TaYO4 (space group Cmc21) by DD-r²SCANH -> computed min. direct gap 5.996 eV [measured: TaYO4 (C2/c): band gap = 5.0 eV (transmittance)]
CaH2Se2 (space group P-3m1), constrained to the CaH2S2 lattice by HSE06 hybrid DFT -> computed min. direct gap 3.878 eV
AlRbAsH (space group P63mc) by DFT (PBEsol) -> computed min. direct gap 2.031 eV
CaS2C2O6F6 (space group R-3), -1.2% biaxial strain parallel to (0001) by rev-vdW-DF2 -> computed min. direct gap 6.779 eV